Simulation summary

Pb4SnSTe4 (space group No. 160) | PET-OMAD-S (machine-learned potential) | mean atomic volume 31 Å3/atom
RuCuAl6 (space group No. 225) | HSE03 | mean atomic volume 14 Å3/atom
Zr2MoPt (space group Fm-3m) | LAK | mean atomic volume 19 Å3/atom
Si5C2Ge2Sn (space group R3m) | optB88-vdW | mean atomic volume 18 Å3/atom
SrPt4O8 (space group No. 166) | PBEsol | mean atomic volume 15 Å3/atom
Te4Bi3AsSe2 (space group No. 8) | optPBE-vdW | mean atomic volume 33 Å3/atom
chalcopyrite silver aluminium diselenide (space group No. 122) | r2SCAN | mean atomic volume 25 Å3/atom [experimental value: volume 23.83 Å³/atom (diffraction)]
ordered Zn0.8Hg0.2O (space group No. 87) | HSE06 | mean atomic volume 11 Å3/atom
ScAgS2 (space group C2) | PET-OMAD-S (machine-learned potential) | mean atomic volume 19 Å3/atom
β-CoGa, under uniaxial strain of +1% in the [001] direction | PET-OMAD-S (machine-learned potential) | mean atomic volume 11 Å3/atom [experimental value: unstrained CoGa (Pm-3m): volume 11.98 Å³/atom (diffraction)]
Li9BiSb2 (space group Immm) | PBEsol | mean atomic volume 18 Å3/atom
Si (space group C2/m), at 1 GPa | SCC-DFTB (tight binding) | mean atomic volume 21 Å3/atom [experimental value: Si (Fd-3m) at ambient pressure: volume 20.02 Å³/atom (300 K, diffraction)]
TlSbF6 (space group C2/m) | PBEsol | mean atomic volume 19 Å3/atom
Cd2Zn2S3Te (space group No. 160), (0001) biaxial strain, ε = -2% | HISS+SOC | mean atomic volume 24 Å3/atom
TaZr2Mo5 (space group No. 139) | HSE06 | mean atomic volume 17 Å3/atom
CdSc3Ag2 (space group P4/mmm) | r2SCAN | mean atomic volume 21 Å3/atom
YSc2InN4 (space group No. 47), (010) biaxial strain, ε = +2.25% | PET-OMat-S (machine-learned potential) | mean atomic volume 13 Å3/atom
MgIrGa (space group No. 107), (001) biaxial strain, ε = -1% | vdW-DF3-opt2 | mean atomic volume 15 Å3/atom
In3Al3PSb5 (space group P3m1) | r2SCAN | mean atomic volume 31 Å3/atom
α-dilithium oxide, under uniaxial strain of +0.8% in the [110] direction | LDA | mean atomic volume 8 Å3/atom [experimental value: unstrained Li2O (Fm-3m): volume 8.18 Å³/atom (diffraction)]
tetragonal lanthanum oxide fluoride | PBEsol | mean atomic volume 16 Å3/atom [experimental value: volume 16.32 Å³/atom (diffraction)]
chalcopyrite lithium gallium diselenide | HSE06 | mean atomic volume 23 Å3/atom [experimental value: LiGaSe2 (Pna21): volume 22.98 Å³/atom (diffraction)]
Ta2VCo3 (space group No. 166) | HSE12s | mean atomic volume 13 Å3/atom
Mg6SO3Se2 (space group No. 1), (100) biaxial strain, ε = +2% | r2SCAN | mean atomic volume 18 Å3/atom
hexagonal cadmium(II) telluride, under uniaxial strain of +1% in the [0001] direction | bond-order (force field) | mean atomic volume 34 Å3/atom [experimental value: unstrained CdTe (F-43m): volume 34.01 Å³/atom (diffraction)]
cubic tantalum(IV) carbide, under uniaxial strain of +3% in the [111] direction | optB88-vdW | mean atomic volume 11 Å3/atom [experimental value: unstrained TaC (Fm-3m): volume 11.04 Å³/atom (diffraction)]
ScAg3As2O8 (space group No. 12) | TM | mean atomic volume 13 Å3/atom
divanadium hydride (space group No. 21) | r2SCAN | mean atomic volume 10 Å3/atom
4H-gold (space group No. 194) | r2SCAN+rVV10 | mean atomic volume 17 Å3/atom [experimental value: Au (Fm-3m): volume 16.88 Å³/atom (293 K, diffraction)]
Cu2ZnBr4 (space group I-42m) | GFN1-xTB (tight binding) | mean atomic volume 27 Å3/atom
LiCdSeI (space group No. 160) | r2SCAN | mean atomic volume 30 Å3/atom
AlYO3 (space group No. 11) | r2SCAN | mean atomic volume 14 Å3/atom [experimental value: AlYO3 (P63/mmc): volume 12.34 Å³/atom (diffraction)]